Calculated properties

With revTPSS, we obtain for Sc4AlGaN6 (Cmmm) a me* of 0.23 mₑ. Calculations on a (001)-oriented cubic Na3PS4 surface (13.8 Å film) with GGA-PBEsol yield an ionization potential (IP) of 5.74 eV. With SevenNet-0 (machine-learned potential), we obtain for MnNiAs (F-43m) (remark: without LO-TO splitting) an ω_max(Γ) of 230 cm⁻¹. Calculations on GeSc2Te4 (I-4m2) with HSE yield a calculated E_gap of 0.73 eV. Calculations on an Al_Zn center (next to 3 S and 1 Te) in ordered ZnS0.5Te0.5 (R3m) (1 in 14) with GGA-PBEsol yield a ΔE_sub of 0.71 eV. With PBE+D3, we obtain for a sheet of Sn2ZnO3 (P21/m) (1 layer) an electron affinity of 2.82 eV. With revPBE, we obtain for an atomically thin sheet of BN (Fmm2) (3 layers) an electron affinity of 1.68 eV. As measured, BN (cubic, F-43m) has an electron affinity of -0.3 eV. Calculations on a sheet of Sc3BiSb4Se4Te8 with GGA-PBE yield an E_mix (reference: BiSbSeTe2 and ScSbSeTe2 sheets of the same type) of -4.914 meV per atom. Calculations on the (11-20) surface of CSi3 (P3m1) (8.5 Å film) with r²SCAN yield a work function of 4.88 eV. With HSE, we obtain for CdCl2 (Pnnm) a calculated minimum vertical band gap of 3.889 eV. Measurements on CdCl2 (R-3m) find a band gap of 6.4 eV (single crystal, near-normal-incidence reflectance). With GGA-PBEsol, we obtain for a (100) thin film of In6Al (about 12 Å thick, with Cd for the outermost In) (remark: doubtful) a DOS near EF (about ±0.2 eV) of 0.416 states/eV per atom. Calculations on a Hf_Ti center in alpha-Ti (6.25% Hf) with GGA-PBE yield a DOS near EF (about ±0.4 eV) of 1.187 states/eV per atom.